Simulation summary

compound	space group	case	functional	remark	result	observed
Na$_{2}$AuCoO$_{4}$	Pm, No. 6	at 6 GPa	DFT-HSE06	-	highest spin magnetic moment among all atomic sites 1.765 Bohr magnetons	-
spinel Ni$_{2}$GeO$_{4}$	-	at 7.5 GPa	mBEEF	-	highest spin magnetic moment among all atomic sites 1.663 Bohr magnetons; median of the energy distribution of optical transitions 8.183 eV	Ni2GeO4 (spinel, Fd-3m) at ambient pressure: ordered moment = 2.2 μB (for Ni, neutron diffraction)
PbFCl-type NdSF	-	-	M08-HX	-	highest spin magnetic moment among all atomic sites 4.074 Bohr magnetons; median of the energy distribution of optical transitions 9.821 eV	-
NbVS$_{2}$Se$_{2}$	P$\bar{3}$m1, No. 164	-	DFT-HSE06	-	highest spin magnetic moment among all atomic sites 1.659 Bohr magnetons	-
C12H12Cl4CuN2	P-1	-	rev-vdW-DF2	-	highest spin magnetic moment among all atomic sites 0.464 Bohr magnetons	-
CrI$_{2}$	Cmc2$_{1}$, No. 36	-	DFT (LDA)	-	highest spin magnetic moment among all atomic sites 3.612 Bohr magnetons	ordered moment = 2.95 μB (for Cr, 8 K, time-of-flight neutron powder diffraction)
MgV$_{2}$O$_{4}$	I4$_{1}$/amd, No. 141	-	SCAN	-	highest spin magnetic moment among all atomic sites 1.756 Bohr magnetons	ordered moment = 0.7 μB (for V, neutron diffraction)
Na$_{2}$PbMnP$_{2}$O$_{8}$	P$\bar{3}$m1, No. 164	-	HLE16	-	highest spin magnetic moment among all atomic sites 4.698 Bohr magnetons	-
NiWO$_{4}$	P2/c, No. 13	spins up-down-up-down	DFT-PBEsol	-	highest spin magnetic moment among all atomic sites 1.451 Bohr magnetons; total energy relative to the ferromagnetically initialised calculation -17.45 meV per Ni atom	NiWO4 (P2/c): ordered moment = 2.25 μB (single crystal, for Ni, single-crystal neutron diffraction)
InSnCrF6	P3	-	DFT-HSE06	-	highest spin magnetic moment among all atomic sites 2.595 Bohr magnetons	-
Ni$_{4}$SnSiO$_{8}$	F$\bar{4}$3m, No. 216	spins parallel	PBEsol+SOC	-	highest spin magnetic moment among all atomic sites 1.535 Bohr magnetons; max. abs. orbital moment on a single atom 0.138 Bohr magnetons	-
FeNb$_{2}$S$_{6}$	Cc, No. 9	-	HISS	-	highest spin magnetic moment among all atomic sites 2.308 Bohr magnetons	-
FePd4	I4/m	spins up-up-down	AM05	-	highest spin magnetic moment among all atomic sites 3.204 Bohr magnetons; energy difference E − E(ferromagnetic start) 56.35 meV per Fe atom	-
Ca$_{2}$V$_{3}$O$_{8}$	C2/m, No. 12	-1.5% biaxial strain in the (001) plane	HISS	-	highest spin magnetic moment among all atomic sites 0.852 Bohr magnetons	-
K$_{3}$CrO$_{4}$	I$\bar{4}$2m, No. 121	-	DFT-PBEsol	-	highest spin magnetic moment among all atomic sites 0.865 Bohr magnetons	-
GdY$_{3}$Cu$_{2}$O$_{8}$	Amm2, No. 38	-2% uniaxial strain along [010]	DFT-r2SCAN	-	highest spin magnetic moment among all atomic sites 6.905 Bohr magnetons; strain energy per atom 5.778 meV atom⁻¹; stress along the uniaxial loading direction (positive for tension) -7.478 GPa	-
Fe$_{4}$Co$_{4}$SiGe$_{3}$	Pm, No. 6	-	HSE12s	-	highest spin magnetic moment among all atomic sites 3.224 Bohr magnetons	-
Cr2OSBr2	Pmmn	-	PBE0	-	highest spin magnetic moment among all atomic sites 2.794 Bohr magnetons	-
LaNiO$_{2}$	R$\bar{3}$m, No. 166	on the lattice of GdNiO2	DFT-HSE06	-	highest spin magnetic moment among all atomic sites 0.930 Bohr magnetons	-
BaCoSe$_{2}$O$_{8}$	R$\bar{3}$, No. 148	spins up-up-down	DFT-PBEsol	-	highest spin magnetic moment among all atomic sites 2.468 Bohr magnetons; ΔE with respect to the parallel-spin start 1.920 meV per Co atom	-
CoGaB2O6	R-3	spins alternating (10-10) planes	DFT-HSE06	-	highest spin magnetic moment among all atomic sites 0.000 Bohr magnetons	-
NaCrSe$_{2}$	P$\bar{3}$m1, No. 164	at 4.5 GPa	WC	-	highest spin magnetic moment among all atomic sites 2.738 Bohr magnetons; E$_{MCA}$ (positive: easy axis, negative: easy plane) 0.004 meV atom⁻¹; K$_{u}$ 0.030 MJ/m³; orbital moment m$_{orb}$ of the most strongly magnetic element 0.003 Bohr magnetons	NaCrSe2 (R-3m) at ambient pressure: ordered moment = 2.3 μB (for Cr, neutron diffraction)
Nd$_{2}$AlNO$_{3}$	I4mm, No. 107	-	DFT-HSE06	-	highest spin magnetic moment among all atomic sites 2.836 Bohr magnetons	-
Np2S5	P42/nmc	-	HISS	doubtful: the k-mesh, or the interpolation on it, may be too coarse	highest spin magnetic moment among all atomic sites 2.913 Bohr magnetons	-